{"formula": "rubidium iron molybdate", "sg": "P-3m1", "xc": "MS2", "remark": "without LO-TO splitting", "ω_max(Γ) [cm^-1]": 955}
{"formula": "ZrIr", "sg": "Pm-3m", "experiment": "a = 3.318 Å (B2)", "xc": "RPBE", "lattice parameter a [Å]": 3.324}
{"formula": "spinel MnV2O4", "experiment": "ordered moment 4.2 μB (for Mn, roughly, at 5 K, by neutron diffraction, on a powder), ordered moment 1.3 μB (for V, roughly, at 5 K, by neutron diffraction, on a powder)", "xc": "MS2", "site-resolved spin magnetic moment of Mn [Bohr magnetons]": 3.85, "site-resolved spin magnetic moment of V [Bohr magnetons]": 1.51}
{"formula": "Heusler Ru2MnSi", "sg": "Fm-3m", "xc": "HSEsol", "remark": "in its own antiferromagnetic order", "net magnetization [μB/atom]": 0.0}
{"formula": "europium(II,III) sulfide", "sg": "I-43d", "experiment": "volume 20.52 Å³/atom (diffraction)", "xc": "r²SCAN0", "atomic volume [Å3/atom]": 23}
{"formula": "tremolite (Ca2Mg5Si8O22(OH)2)", "experiment": "refractive index 1.61 (tremolite, at 589 nm), size of the birefringence 0.026 (tremolite, at 589 nm)", "xc": "PBE0", "remark": "of the electrons alone, at long wavelengths", "index of refraction": 1.60, "refractive index anisotropy (Δn)": 0.0295}
{"formula": "Ag2GeS3", "sg": "Cmc2_1", "experiment": "volume 22.06 Å³/atom (diffraction)", "xc": "r²SCAN+rVV10", "atomic volume [Å3/atom]": 22}
{"formula": "A15 V3Ir", "sg": "Pm-3n", "experiment": "volume 13.70 Å³/atom (diffraction)", "xc": "r²SCAN+rVV10", "atomic volume [Å3/atom]": 13}